Simulation summary

When tantalum gallium carbide (Ta2GaC) [R-3m] is calculated with r2SCAN, the volume is 14.4 Å³/atom.
When RuTiAl [I4mm] (+6.75% shear strain between [110] and [001]) is calculated with SevenNet-l3i5 (machine-learned potential), the energy relative to the unstrained cell is 8.939 meV/atom and the shear stress is 3.208 GPa.
When ordered PbHg0.5Zn0.5Te2 [Pmm2] is calculated with r2SCAN+rVV10 (remark: doubtful: it relaxed to a cell whose proportions differ from the given one's by over 8%), the volume is 37.0 Å³/atom.
We ran DD-RSH-CAM on Cs2SnBrCl3I2 [Fmm2] (+2% biaxial strain in the (100) plane) and found that its calculated smallest direct gap is 3.446 eV.
When MoPtGe [P21/m] is calculated with HSE06, the lowest optical phonon at the zone centre (negative if imaginary) is 84.83 cm⁻¹.
We ran MS-B86bl on tungsten germanide (WGe2) [I4/mmm] and found that its density of states within about 0.4 eV of the Fermi level is 0.266 states/eV per atom.
We ran r2SCAN on intermetallic AlSn3Cu2 [Fmm2] (remark: without LO-TO splitting) and found that its highest zone-center phonon frequency is 174 cm-1.
When intermetallic TiPtCu2 [P4/mmm] is calculated with HSE06 (remark: doubtful: a missing or small moment may come from starting with too little spin, or none), the elastic constant C44 is 46.95 GPa.
When B3 MgSe is calculated with PET-OMAD-S (machine-learned potential), the mean lattice thermal conductivity at 300 K is 11.83 W/(m K) and the mean lattice thermal conductivity at 300 K with a single isotope of each element is 12.40 W/(m K).
When KGeSb [R3m] is calculated with PET-OMat-S (machine-learned potential) (remark: without LO-TO splitting), the highest zone-center phonon frequency is 209 cm-1.
When ordered VSe1.5Te0.5 [P-6m2] (lattice fixed to that of Mo2Se3Te) is calculated with SCAN+rVV10, the density of states within about 0.4 eV of the Fermi level is 0.352 states/eV per atom, the spin polarisation near the Fermi level is -20.78 % and the largest spin moment on one atom is 1.143 μB.
When intermetallic Ca2NiAuIn4 [Amm2] is calculated with HSE03, the calculated band gap is 0.00 eV.
When W4AlC2As [P-6m2] is calculated with PBEsol, the volume is 13.2 Å³/atom.
When GaB3Sb2As2 [Cm] (uniaxially strained by +2% along [010]) is calculated with r2SCAN, the longest distance from B to its first shell of neighbours is 2.381 Å and the mean transverse strain is -0.311 %.
We ran HSE06 on intermetallic KMgBi [P4/nmm] and found that its lattice constant a is 4.898 Å, its lattice constant c is 8.447 Å, its density is 4.465 g/cm³, its mean distance to the nearest neighbour is 3.220 Å and its mean distance from K to its 9 nearest neighbours is 3.754 Å. Experiment gives KMgBi (P4/nmm) a = 4.881, c = 8.382 Å.
We ran HISS+SOC on intermetallic VRu2Mg [Fm-3m] (under an applied pressure of 10 GPa) (remark: without LO-TO splitting) and found that its highest zone-center phonon frequency is 400 cm-1.